{"compound": "tetragonal Ti-Au compound Ti3Au2", "space_group": "I4/mmm", "method": "SevenNet-l3i5 (machine-learned potential)", "remark": "doubtful: it relaxed to a cell whose proportions differ from the given one's by over 8%; without LO-TO splitting", "highest-frequency Γ mode without LO–TO splitting [cm^-1]": 229}
{"compound": "zinc-blende gallium(III) arsenide", "space_group": "F-43m", "system": "shear strain of +4.5% between the [001] and [110] directions", "method": "PET-OMAD-S (machine-learned potential)", "remark": "without LO-TO splitting", "highest-frequency Γ mode without LO–TO splitting [cm^-1]": 262, "lab value": "unstrained GaAs (F-43m): highest zone-centre phonon = 269.1 cm⁻¹ (polycrystal, 295 K, micro-Raman)"}
{"compound": "tetragonal lithium peroxide", "space_group": "P4_2/mnm", "system": "[100] axis strained by +1.6%, remaining dimensions unchanged", "method": "r2SCAN", "remark": "without LO-TO splitting", "highest-frequency Γ mode without LO–TO splitting [cm^-1]": 873, "lab value": "unstrained LiO (P63/mmc): highest zone-centre phonon = 788 cm⁻¹ (powder, Raman)"}
{"compound": "rhombohedral barium palladium oxide BaPd4O8", "space_group": "R-3m", "method": "PBEsol", "remark": "without LO-TO splitting", "highest-frequency Γ mode without LO–TO splitting [cm^-1]": 525}